First-principles data

ScYO4 (space group Cm)
functional: DFT-PBEsol
cell volume per atom: 11.5 Å3/atom

monoclinic MgHg₅Se₂Te₄ (space group #8), at 2 GPa
functional: DFT-PBEsol
cell volume per atom: 30.9 Å3/atom

triclinic YSc₃S₈ (space group #1)
functional: PET-OMat-S (machine-learned potential)
cell volume per atom: 20.6 Å3/atom

rhombohedral NaSbSe₂ (space group #166), +0.75% equibiaxial strain in (11-20)
functional: PET-OMat-S (machine-learned potential)
cell volume per atom: 26.7 Å3/atom

PdCu4Sb (space group F-43m)
functional: DFT-r2SCAN
cell volume per atom: 13.8 Å3/atom

fluorite-type cobalt disilicide (space group #225), -1% equibiaxial strain in (111)
functional: DFT (LDA)
cell volume per atom: 12.2 Å3/atom
observed: unstrained CoSi2 (Fm-3m): volume = 12.87 Å³/atom (diffraction)

tetragonal Mo₂SiP (space group #99)
functional: rVV10
cell volume per atom: 14.3 Å3/atom

rhombohedral Zr₂VMn (space group #166)
functional: HSEsol
remark: doubtful: the run may have ended in a false, metastable or unconverged electronic or spin state
cell volume per atom: 17.0 Å3/atom